Simulation summary

When BaS (P63/mmc) (started as NiAs type) is calculated with GGA-PBE, the E − E$_{rocksalt}$ is 102.9 meV per atom.
When Ag1 Ni1 Ru2 (P4mm, tetragonal) (fixed NiAgCu$_2$ cell) is calculated with GGA-PBE, the average distance from each atom to its closest neighbor is 2.553 Å and the average distance from the Ru site to its 12 nearest neighbors is 2.647 Å.
As measured, unstrained AlSb (zincblende, F-43m) has a smallest direct gap of 2.3 eV (295 K, critical point E0, electroreflectance). We ran RPBE+D3 on wurtzite AlSb (P63mc) (-2.25% uniaxial strain along [0001], other dimensions held) and found that its calculated minimum direct energy gap is 0.918 eV.
When Lu1 Ni3 Si7 (R-3c, rhombohedral) is calculated with GGA-PBE, the unit-cell parameter a is 7.468 Å and the lattice parameter c is 18.82 Å.
When C4 Ta5 Ti3 (P3m1, trigonal) (-2% (0001) biaxial strain) is calculated with r²SCAN, the out-of-plane strain ε$_⊥$ for the (0001) orientation is 1.093 %.
When Ge1 Ni3 Pd1 Si3 (Pm, monoclinic) (-0.75% (100) biaxial strain) is calculated with GGA-PBEsol, the maximum first-shell Ge–neighbour separation r$_{max}$ is 2.798 Å and the out-of-plane strain ε$_⊥$ for the (100) orientation is 0.683 %.
We ran PET-OMat-S+D3(BJ) (machine-learned potential) on a 2D sheet of Ga1 Te1 (biaxially strained in plane by +0.8%) and found that its frequency of the lowest Γ-point optical mode (negative values denote imaginary frequencies) is 40.91 cm^-1.
When ordered MoS$_{0.75}$Te$_{1.25}$ (Pm, monoclinic) is calculated with vdW-DF-cx, the density of states within about 0.4 eV of the Fermi energy is 0.382 states/eV per atom.
When O6 Si2 Sn1 (C222, orthorhombic) is calculated with GGA-PBE, the average electron effective mass is 0.65 m_e.
Measurements on unstrained Ag (Fm-3m) find a volume of 17.06 Å³/atom (diffraction). When Ag (Fm-3m) (-1% uniaxial strain along [001]) is calculated with PET-OMat-S (machine-learned potential), the mean atomic volume is 17.8 Å³ per atom.
When Al1 Br2 Pb2 Pd3 (Imm2, orthorhombic) is calculated with WC, the density of states within about 0.2 eV of the Fermi energy is 0.352 states/eV per atom.
We ran HSE06@PBE on a 2D sheet of ordered Sn$_{0.5}$Ge$_{0.5}$Se$_{1.25}$S$_{0.75}$ (remark: doubtful) and found that its ionization energy is 6.44 eV.
In experiments on InN (F-43m), the highest zone-centre phonon is 457 cm⁻¹ (film, Raman scattering). When rock-salt InN is calculated with LDA (remark: without LO-TO splitting), the top zone-centre optical mode is 276 cm^-1.
We ran PET-MAD-S 1.6 (machine-learned potential) on Al1 Ca1 F6 Li1 (P312, trigonal) and found that its enthalpy of formation is -3.88 eV per atom.
When ordered Hf$_{0.5}$Ti$_{0.5}$WO$_4$ (P2/m, monoclinic) (+2.4% equibiaxial strain in (001), other strain components zero) is calculated with r²SCAN, the density of states within about 0.4 eV of the Fermi energy is 0.571 states/eV per atom, the ΔE vs. the undeformed cell is 20.38 meV per atom and the average in-plane normal stress (+ tensile, − compressive) is 11.51 GPa.
When HFeSe2 (Cmcm) is calculated with WC (remark: doubtful: it includes the strain energy of another functional's geometry), the enthalpy of formation is -0.03 eV per atom.